WC predicts that trigonal ordered Pb$_2$CdSe$_{2.5}$Te$_{0.5}$ (P-3m1) (biaxially strained by -0.75% in the (0001) plane) has an average volume per atom of 27 Å³/atom.
HISS predicts that BN (F-43m) has a theoretical min. direct gap of 11.71 eV. In the lab, BN (hexagonal (h-BN), P63/mmc) shows a smallest direct gap of 6.45 eV (film, doped, 300 K, photocurrent excitation spectroscopy).